DFT results

chromium monosilicide [P2₁3]
functional: DFT-PBE
lattice constant a: 4.593 Å
experiment: a = 4.629 Å (cubic B20, X-ray diffraction)

rock-salt hafnium nitride
functional: r2SCAN+D4
lattice constant a: 4.516 Å
experiment: a = 4.51 Å (cubic, combustion-synthesized powder)

Tl₂SnS₃ [C2/m]
functional: SCAN
lattice constant a: 23.360 Å
lattice constant b: 3.864 Å
lattice constant c: 7.432 Å
cell angle β: 91.95 degrees

K3Mo10O30 [C2/m]
functional: DFT-HSE06
lattice constant a: 18.928 Å
lattice constant b: 7.502 Å
lattice constant c: 10.184 Å
cell angle β: 120.15 degrees

K₃SmAs₂S₈ [C2/c]
functional: PBE0
lattice constant a: 10.501 Å
lattice constant b: 19.363 Å
lattice constant c: 9.052 Å
cell angle β: 117.87 degrees

half-Heusler zirconium nickel tin [F-43m]
functional: r2SCAN+D4
lattice constant a: 6.100 Å
experiment: a = 6.121 Å (powder XRD)

aluminum oxychloride [Pmmn]
functional: r2SCAN+D4
lattice constant a: 3.141 Å
lattice constant b: 3.612 Å
lattice constant c: 7.846 Å
experiment: a = 3.61, b = 3.62, c = 7.67 Å (diffraction, on the paper's own axes)

hexagonal InGaO₃ [P6₃/mmc]
functional: r2SCAN+D4
lattice constant a: 3.313 Å
lattice constant c: 12.014 Å
experiment: a = 3.31, c = 12.039 Å (database record of J. Inorg. Nucl. Chem. 30)

corundum-type Mg₄Nb₂O₉
functional: HSE06+D3
lattice constant a: 5.108 Å
lattice constant c: 13.850 Å
experiment: a = 5.171 Å (Nb2Mn4O9 type)

SrSn₂Se₄ [Fdd2]
functional: r2SCAN+rVV10
remark: it relaxed far from the starting structure
lattice constant a: 21.085 Å
lattice constant b: 21.079 Å
lattice constant c: 15.098 Å
experiment: a = 21.892, b = 21.893, c = 13.547 Å (293 K, diffraction, on the paper's own axes)

LaV₂Al₂₀ [Fd-3m]
functional: r2SCAN+rVV10
lattice constant a: 14.468 Å
experiment: a = 14.622 Å (CeCr2Al20-type cubic, powder, 300 K, X-ray diffraction)

DyCuGe [P6₃mc]
functional: MS2
lattice constant a: 4.208 Å
lattice constant c: 7.078 Å
experiment: a = 4.231, c = 7.179 Å (polycrystal, 300 K, powder XRD)